DFT results

## Ir4Sb4Se3S (R3), on the lattice of Ir4Bi4Se3S
GGA-PBEsol results
remark: without LO-TO splitting
highest phonon wavenumber at q = 0 (without LO–TO splitting): 300 cm⁻¹

## Hg1 O6 Ru1 Sr2 (C2/m)
GGA-PBEsol results
net spin moment: 0.20 μB/atom

## Hg1 Te2 Zn1 (P4̄m2), -1.5% equibiaxial strain in (001)
HSE results
calculated smallest direct gap: 0.901 eV

## Br8 Hf1 Th1 (I4̄m2), constrained to the HfThCl₈ lattice
r²SCAN results
lowest zone-center optical phonon frequency (negative if imaginary): -52.25 cm⁻¹

## Au2InGaTe4 (P1)
TM results
remark: doubtful: the gap is so narrow that the bands may be inverted
electron effective mass m*: 0.37 m_e

## PbFCl-type lanthanum fluoride selenide
GGA-PBEsol results
compression modulus: 91 GPa

## silver dithionate (AgSO₃) (P2₁/m)
HSE results
V/N: 12.6 A^3/atom

## Lu1 O6 Sr2 W1 (C2/m)
HSE12 results
near-Fermi-level density of states (DOS, window half-width ≈ 0.2 eV): 0.213 states/eV per atom

## GeSiN2O (Cm), +1.5% biaxial strain in the (001) plane
r²SCAN results
V/N: 13.1 A^3/atom

## monochlorosilane (SiH₃Cl) (Cmc2₁), at 4 GPa
DFT-LDA results
V/N: 11.3 A^3/atom

## Al1 Hf2 Rh6 Sc3 (Immm), -2.4% equibiaxial strain in (010)
r2SCAN+SOC results
near-Fermi-level density of states (DOS, window half-width ≈ 0.4 eV): 0.509 states/eV per atom
energy relative to the unstrained structure: 1.632 meV atom⁻¹
half-trace of the in-plane stress tensor (compression negative): -0.447 GPa

## gallium nitride (GaN)
r²SCAN results
lowest zone-center optical phonon frequency (negative if imaginary): 136.7 cm⁻¹
orientation-averaged phonon thermal conductivity at 300 K: 235.9 W/m-K
lattice thermal conductivity perpendicular to the c axis at 300 K: 239.9 W/m-K
c-axis κ_lat at 300 K: 228.0 W/m-K
κl,avg (300 K, no isotope scattering): 326.3 W/m-K
expt.: thermal conductivity = 2.2 W/(cm K) (n-type), thermal conductivity = 2 W/(cm K) (single crystal, 1e+18 carriers per cm³, in the basal plane, 298 K, n-type, laser flash), thermal conductivity = 2 W/(cm K) (single crystal, 1e+18 carriers per cm³, along c, 298 K, n-type, laser flash)

## As1 Cl1 Te1 (P6₃mc)
rev-vdW-DF2 results
hole effective mass (harmonic mean over directions): 0.680 m_e
GH: 17.98 GPa
polycrystalline Young's modulus (Hill): 44.91 GPa
elastic modulus C11: 71.63 GPa
elastic modulus C12: 22.43 GPa

## Br1 Fr2 I3 In1 Tl1 (Pm)
GGA-PBEsol results
calculated E_gap: 2.18 eV

## Hf1 N1 Ta1 (Pmn2₁)
HSE12s+SOC results
calculated E_gap: 0.00 eV

## MgZn5S4Se2 (P3m1)
PET-OMat-S (machine-learned potential) results
formation energy from the elements: -0.87 eV per atom

## Zn3WN4 (I-42m)
r2SCAN+D3(BJ)+SOC results
formation energy from the elements: -0.41 eV per atom

## At1 Cl2 Li3 (Imm2)
r²SCAN results
electron effective mass m*: 0.40 m_e

## H1 Te1 Y1 (P6₃/mmc)
WC results
lowest zone-center optical phonon frequency (negative if imaginary): 95.67 cm⁻¹

## Ge2 In2 S7 (Fd3̄m)
r²SCAN results
calculated E_gap: 0.00 eV

## Ag1 Ti1 (P3̄m1), 2/2 SL
rMS-RPBEl results
near-Fermi-level density of states (DOS, window half-width ≈ 0.4 eV): 0.867 states/eV per atom

## La1 Na1 O4 Zr1 (P4/nmm)
PET-OMat-S (machine-learned potential) results
lowest zone-center optical phonon frequency (negative if imaginary): -68.55 cm⁻¹

## I5 Li1 Rb4 (R3̄m)
HISS+SOC results
calculated smallest direct gap: 4.684 eV

## Ga1 Mg1 Ru1 (Pmmm), biaxially strained by +2.4% in the (100) plane, cell otherwise fixed
GGA-PBEsol results
near-Fermi-level density of states (DOS, window half-width ≈ 0.2 eV): 0.675 states/eV per atom
⟨vF⟩: 4.137 10⁵ m/s
energy relative to the unstrained structure: 13.55 meV atom⁻¹
half-trace of the in-plane stress tensor (compression negative): 4.606 GPa

## Al3 Fe2 Mn1 (Cmmm)
GGA-PBEsol results
net spin moment: 0.00 μB/atom

## Al4 As4 Co1 Se1 (R3m)
HSE results
net spin moment: 0.30 μB/atom

## Mg1 Rh1 Zn1 (Imma)
HSE results
near-Fermi-level density of states (DOS, window half-width ≈ 0.2 eV): 0.278 states/eV per atom

## Al2 Au4 Bi1 Sb2 Sn3 (I4̄2m), constrained to the Au₄In₂Sn₃BiSb₂ lattice
r²SCAN results
lowest zone-center optical phonon frequency (negative if imaginary): 25.45 cm⁻¹

## Ir4 Sb4 Se3 Te1 (R3)
HSE results
density: 11.02 g cm⁻³
average nearest-neighbour interatomic distance: 2.582 Å
unit-cell edge length a: 8.873 Å
unit-cell edge length c: 10.74 Å
mean distance d_avg of the 4 nearest atoms from the Sb site: 2.624 Å

## Hf1 Ni2 Si2 (I4/mmm), uniaxial [001] strain of +2%
MS-B86bl results
near-Fermi-level density of states (DOS, window half-width ≈ 0.2 eV): 0.559 states/eV per atom
energy relative to the unstrained structure: 2.596 meV atom⁻¹
uniaxial stress (tension positive): 3.094 GPa

## Ga2 Se1 Si1 (I4̄2d), +0.5% equibiaxial strain in (100)
PBEsol+D3 results
V/N: 23.1 A^3/atom

## low quartz (silica)
GGA-PBEsol results
remark: without LO-TO splitting
highest phonon wavenumber at q = 0 (without LO–TO splitting): 1134 cm⁻¹
expt.: highest zone-centre phonon = 1157 cm⁻¹ (1.5 K, infrared reflectivity fit)